Computed values

1. TaNb2Mo5 in #139, -0.5% biaxial strain in the (001) plane: HSE calculated band gap 0.00 eV
2. InTe in C2/m: vdW-DF2 calculated band gap 0.28 eV; vs experiment: InTe (I4/mcm): band gap 0.22 eV (polycrystal, optical absorption)
3. Sc4PAsBi2 in #10, +3.6% shear strain between [010] and [001]: HSE calculated band gap 0.00 eV
4. Pb3Hg3S4Se2 in #156: PBEsol+D3 (remark: doubtful: the gap is so narrow that the bands may be crossed or inverted) calculated band gap 0.12 eV
5. InGa5B2As8 in #160: HISS+SOC calculated band gap 0.30 eV
6. BaInZn2Ge in #44: HSE calculated band gap 0.00 eV
7. AlSe in Fm-3m: rev-vdW-DF2 calculated band gap 0.00 eV
8. Hg3ZnSe4 in I-42m: vdW-DF-cx calculated band gap 0.00 eV
9. Ti3C2N in I4/mmm, on the lattice of Zr3C2N: optB86b-vdW calculated band gap 0.00 eV
10. Sr3Al2As4 in #15, at 0.5 GPa: HSEsol calculated band gap 1.73 eV
11. Cu2In in #63, +1% biaxial strain in the (001) plane: r2SCAN+D3(BJ)-ATM calculated band gap 0.00 eV
12. GeAsSe in #52, +2.25% uniaxial strain along [010]: N12 calculated band gap 1.47 eV
13. TiAlH6 in #148, on the lattice of CrAlH6: GGA-PBEsol calculated band gap 0.00 eV
14. B2 ruthenium monoaluminide, +0.5% biaxial strain in the (110) plane: rSCAN calculated band gap 0.00 eV; vs experiment: unstrained RuAl (Pm-3m): band gap 0 eV (metallic, no gap)
15. Mg3Cd3Se5Te in #156, -2.4% uniaxial strain along [0001]: HSE calculated band gap 1.48 eV
16. SrZrP2O8 in C2/m, on the lattice of SrZrAs2O8: HSE calculated band gap 5.67 eV
17. NbWTe4 in Cm: r²SCAN calculated band gap 0.00 eV
18. AgInGa4S4Se4 in #111, +0.75% shear strain between [110] and [001]: TASK calculated band gap 1.51 eV
19. KTaO3 (potassium metatantalate) in #221, +2.4% shear strain between [001] and [110]: HSEsol calculated band gap 3.49 eV; vs experiment: KTaO3 (Pm-3m): band gap 3.6 eV (n-type)
20. Ta2VGeSi5 in C2: HSE calculated band gap 0.00 eV
21. CsHF in #12, +0.75% uniaxial strain along [100]: HSE calculated band gap 7.30 eV
22. CsRbAs2F8 in #5: PBE0 calculated band gap 6.95 eV
23. CdSb2 in #33: DD-r2SCANH+SOC calculated band gap 1.19 eV
24. InBN2 in I-42d: HSE calculated band gap 3.05 eV
25. Ti4V4C3N in #107: HISS calculated band gap 0.00 eV
26. CoNiGeSi3 in #160, +0.8% uniaxial strain along [0001]: LDA calculated band gap 0.00 eV
27. YZrIn4 in F-43m: rSCAN calculated band gap 0.00 eV
28. KLi6PO6 in #166: HSE03 calculated band gap 5.60 eV
29. LaCu2InO4 in P-3m1, -1.5% biaxial strain in the (0001) plane: AM05 calculated band gap 0.44 eV
30. V6WO12 in R-3, on the lattice of In6WO12: HSEsol calculated band gap 2.28 eV
31. PbTi2O5 in #59, at 6 GPa: HSE calculated band gap 3.02 eV
32. MgBe2SeS2 in #9: GGA-PBEsol calculated band gap 2.66 eV